Simulation summary

compound & symmetry & case & theory & remark & result & experiment \\
\hline
HgZnAsBr & R3m & - & PET-OMAD-S (machine-learned potential) & - & formation energy from the elements -0.26 eV atom⁻¹ & - \\
rocksalt CsH & Fm-3m & - & GW (G0W0 from PBE) & - & theoretical direct gap Eg,dir 4.333 eV & band gap 4.4 eV (at zero pressure) \\
CoNi2Cu & P2/m & -1.2% biaxial strain in the (010) plane & MACE-MPA-0 (machine-learned potential) & - & energy difference ΔE with respect to the unstrained lattice 3.661 meV per atom; direction-averaged in-plane stress σip (positive for tension) -4.434 GPa & - \\
TiV2W3N6 & Imm2 & -1.5% uniaxial strain along [001] & GGA-PBE & - & volume 9.6 A^3/atom & - \\
MoW5TiTa & R3m & - & PET-OMat-S (machine-learned potential) & without LO-TO splitting & highest phonon wavenumber at q = 0 (without LO–TO splitting) 273 cm^-1 & - \\
Ba2SI2 & Ibam & - & MACE-MPA-0+D3(BJ) (machine-learned potential) & without LO-TO splitting & highest phonon wavenumber at q = 0 (without LO–TO splitting) 254 cm^-1 & - \\
W4S3Se5 & P3m1 & P3m1 order with 30% unlike pairs & PET-OMAD-S+D3(BJ) (machine-learned potential) & - & volume 17.9 A^3/atom & - \\
MoW2N3 & P-62c & - & TPSS & - & mean density of states in a window of roughly ±0.4 eV centred on EF 0.561 states/eV per atom & - \\
SnSi4C5 & I-4m2 & - & GGA-PBE & - & formation energy from the elements 0.01 eV atom⁻¹ & - \\
Cd2SSe & P-4m2 & +2% uniaxial strain along [100], other dimensions held & GGA-PBE & - & lowest ω_opt(Γ) (< 0 if imaginary) 46.62 cm^-1 & - \\
HgCdMg2Te4 & Cm & +0.75% biaxial strain in the (001) plane & mBJ & - & average electron effective mass 0.20 m_0 & - \\
Ga4N3F3 & C2 & - & DFT-LDA & - & direction-averaged hole mass mh (harmonic mean) 1.132 m_0 & - \\
NaOH & P4/nmm & - & GGA-PBE & - & mass per unit volume 1.494 g/cm³; mean nearest-neighbour distance 1.429 Å; a 4.365 Å; smallest separation between any sodium atom and another atom 2.344 Å & NaOH (Cmcm): density 2.03 g/cm³ \\
Al3PN2 & Cmc21 & -4.5% uniaxial strain along [001] & GGA-PBE & - & volume 12.9 A^3/atom & - \\
Ga3AlN3Sb & Pmm2 & - & GGA-PBEsol & - & volume 15.3 A^3/atom & - \\
PdSeS & Pca21 & -1.5% biaxial strain in the (010) plane & DFT-LDA & - & theoretical band gap Eg 0.00 eV & unstrained PdSeS (PdS2 type): band gap 0.65 eV \\
MoSTe & - & 2D sheet, +2% uniaxial strain along a shortest lattice vector & r²SCAN & - & theoretical direct gap Eg,dir 1.395 eV & - \\
Cs2S3 & Cmc21 & +1.8% shear strain between [010] and [001] & GGA-PBEsol & - & average electron effective mass 0.64 m_0 & - \\
AgCoSn2O6 & C222 & - & PBE+U & - & a 6.188 Å; lattice parameter b 10.49 Å; lattice parameter c 6.236 Å & - \\
Ag2Mg & C2/c & - & PET-OMAD-S (machine-learned potential) & - & volume 17.2 A^3/atom & - \\
Pb2BiNbO6 & P4/mmm & - & GGA-PBEsol & - & mean density of states in a window of roughly ±0.2 eV centred on EF 0.207 states/eV per atom & - \\
Mo3WS8 & Imm2 & -1.5% biaxial strain in the (010) plane & PBE+D3(BJ) & - & volume 16.9 A^3/atom & - \\
ZnCdS2 & P3m1 & - & HSE06@PBE & - & theoretical band gap Eg 2.27 eV & - \\
WNbTa2O8 & C2/m & - & AM05 & - & mean density of states in a window of roughly ±0.4 eV centred on EF 0.454 states/eV per atom & - \\
SnHfNO & R3m & - & GGA-PBE & - & volume 16.3 A^3/atom & - \\
D022 NbAl3 & I4/mmm & at 1.5 GPa & GGA-PBE & - & mean density of states in a window of roughly ±0.2 eV centred on EF 0.135 states/eV per atom; unscreened plasma energy averaged over polarisation directions 1.633 eV; intraband plasma frequency ωp (E ∥ ab) 1.587 eV; ħω_p,c 1.720 eV; product of resistivity and electron mean free path, averaged over directions 72.15 10⁻¹⁶ Ω m²; ρλ figure of merit for basal-plane transport 78.44 10⁻¹⁶ Ω m² & - \\
Mg2CdZnO4 & P4/mmm & -0.5% biaxial strain in the (100) plane & GGA-PBE & - & lowest ω_opt(Γ) (< 0 if imaginary) 108.9 cm^-1 & - \\
SnCo2CeGe & I4mm & - & PET-OMat-S (machine-learned potential) & without LO-TO splitting & highest phonon wavenumber at q = 0 (without LO–TO splitting) 280 cm^-1 & - \\
ZnCaCl4 & - & 2D sheet, +3% biaxial strain in its plane & PBE+D4 & - & electron affinity 4.07 eV & - \\
ReK2Cl3Br3 & R3m & - & MACE-MPA-0 (machine-learned potential) & - & formation energy from the elements -1.28 eV atom⁻¹ & - \\
Rh & Fm-3m & - & GGA-PBE & - & volume 14.1 A^3/atom & volume 13.75 Å³/atom (diffraction) \\
6H-SiC & - & - & revPBE & - & theoretical direct gap Eg,dir 3.136 eV & SiC (cubic, F-43m): smallest direct gap 6.0 eV (300 K) \\